formula, space group, system, observed, method, remark, result
NiCuFe6, P4/mmm, -, -, EAM (force field), -, volume 12 Å³/atom
ZrNbW2N4, Pmm2, "-1.5% biaxial strain in the (001) plane, other dimensions held", -, r2SCAN meta-GGA, -, "density of states within about 0.2 eV of the Fermi level 0.227 states/eV per atom; mean in-plane stress, positive in tension -13.07 GPa"
cubic zirconia, Fm-3m, -, "band gap = 5.8 eV (cubic fluorite, indirect)", DFT-LDA, -, calculated band gap 3.4 eV
AlRe2, I4/mmm, -, -, GGA-PBEsol, -, "density of states within about 0.2 eV of the Fermi level 0.448 states/eV per atom; mean Fermi velocity 4.915 10⁵ m/s; Drude plasma energy (mean over directions) 4.890 eV; Drude plasma energy (in the basal plane) 5.128 eV; Drude plasma energy (along c) 4.375 eV; resistivity times mean free path, ρλ (mean over directions) 11.82 10⁻¹⁶ Ω m²"
Ni2CoSi6, I4/mmm, "uniaxial [100] strain of +2%, laterally clamped", -, GGA-PBEsol, -, density of states within about 0.2 eV of the Fermi level 0.176 states/eV per atom
NbTaCN, R3m, -, -, PET-MAD-S 1.6 (machine-learned potential), -, formation energy -1.0 eV/atom
Ta3Nb5N8, P3m1, -, -, GGA-PBE, -, density of states within about 0.4 eV of the Fermi level 0.105 states/eV per atom
GaCaGeH, P3m1, -, volume = 17.90 Å³/atom (diffraction), PBE+D3, -, volume 18 Å³/atom
BiSnNi2, P-6m2, -, -, MACE-MPA-0 (machine-learned potential), -, formation energy -0.1 eV/atom
NbTaZrN3, Imm2, +1.2% isotropic strain within the (001) plane, -, r2SCAN meta-GGA, -, lattice constant a 3.184 Å; lattice constant b 4.495 Å; lattice constant c 9.479 Å; density 9.967 g/cm³; mean distance to the nearest neighbour 2.211 Å; shortest distance from N to its first shell of neighbours 2.163 Å
ZrSnS4, -, sheet, -, HSE06 hybrid DFT, -, electron affinity 6.0 eV
Al4N3F3, C2, -, -, GGA-PBEsol, -, lattice constant a 9.382 Å; lattice constant b 4.597 Å; lattice constant c 5.210 Å; density 3.539 g/cm³; mean distance to the nearest neighbour 1.873 Å; β of the conventional cell 120.2 °
L10 iron palladium, -, -, "Fe0.5Pd0.5 (alloy, Fm-3m): saturation moment per atom = 1.604 μB", GGA-PBE, -, magnetic moment 1.6 μB/atom
Sn4Co7, P-6m2, -, -, GGA-PBEsol, -, magnetic moment 0.4 μB/atom
Ag2PbSnS4, C2/m, -, -, GGA-PBEsol, -, density 6.891 g/cm³; mean distance to the nearest neighbour 2.671 Å; lattice constant a 12.47 Å; lattice constant b 3.872 Å; lattice constant c 6.810 Å; β of the conventional cell 101.0 °
Hf3Nb5C2N6, Amm2, +1% biaxial strain in the (001) plane, -, GGA-PBE, -, "density of states within about 0.4 eV of the Fermi level 0.365 states/eV per atom; mean in-plane stress, positive in tension 5.049 GPa"
zirconium ditelluride (ZrTe2), P-3m1, -, -, PBE+D3(BJ), -, "resistivity times mean free path, ρλ (in the basal plane) 22.53 10⁻¹⁶ Ω m²; resistivity times mean free path, ρλ (along c) 62.85 10⁻¹⁶ Ω m²"
SnFe3Si, R3m, -, -, GGA-PBE, -, volume 14 Å³/atom
Au3Pt4, R3m, "uniaxial [0001] strain of +3%, laterally clamped", -, DFT-LDA, doubtful, energy relative to the unstrained cell 12.69 meV/atom
SiC, P3m1, -, "SiC (4H, P63mc): static permittivity = 10.3", GGA-PBE, -, static dielectric constant 10
2H-copper aluminum oxide, P63/mmc, -1.2% isotropic strain within the (0001) plane, -, rigid-ion Morse (force field), -, "energy relative to the unstrained cell 3.550 meV/atom; mean in-plane stress, positive in tension -4.943 GPa"
A-type lutetium oxide, -, -, Lu2O3 (Ia-3): highest zone-centre phonon = 612 cm⁻¹ (Raman), GGA-PBEsol, without LO-TO splitting, highest zone-center phonon 532 cm-1
sulfur (S), P3121, -, -, GW (G₀W₀@PBE), -, calculated smallest direct gap 4.396 eV
InPdLaO4, I4mm, at a pressure of 8 GPa, -, GGA-PBE, -, lattice constant a 3.945 Å; lattice constant c 11.77 Å; density 7.689 g/cm³; mean distance to the nearest neighbour 2.142 Å; shortest distance from In to its first shell of neighbours 2.213 Å; longest distance from In to its first shell of neighbours 2.213 Å